C14 ZrCr2 (P63/mmc): calculated and measured properties

Lattice constant c. Calculations give 8.06 Å with r2SCAN. Experiment gives 8.239 Å (MgZn2 type (C14)) and 8.23 Å (MgZn2 type (C14), listed as low-temperature form).

Lattice constant a. Calculations give 5.074 Å with r2SCAN. In the lab it is 5.127 Å (hexagonal, X-ray diffraction), 5.107 Å (C14, unbaked, X-ray diffraction), 5.102 Å (MgZn2 type (C14)) and 5.079 Å (C14).

Volume. Calculations give 14.61 Å³/atom with PBEsol, 14.98 Å³/atom with r2SCAN, 15.09 Å³/atom with PET-OMat-S (machine-learned potential) and 15.15 Å³/atom with PBE. Experiment gives 15.54 Å³/atom (diffraction).